First-principles data

PBE+D3(BJ) predicts that 1T-Se2Ti (P-3m1) (at a pressure of 1 GPa) has a near-Fermi-level density of states (DOS, window half-width ≈ 0.2 eV) of 0.315 states/eV per atom, an average vF of 4.354 10⁵ m/s, an orientationally averaged unscreened plasma frequency of 2.974 eV, an intraband plasma frequency ωp (E ∥ ab) of 3.261 eV, a Drude plasma energy ħω_p along the c axis of 2.294 eV and a ⟨ρλ⟩ (orientational average) of 28.21 10⁻¹⁶ Ω m². In the lab, Se2Ti (P-3m1) at ambient pressure shows a plasma energy of 0.992 eV (single crystal, in the basal plane, 300 K, Drude-Lorentz fit to infrared reflectance).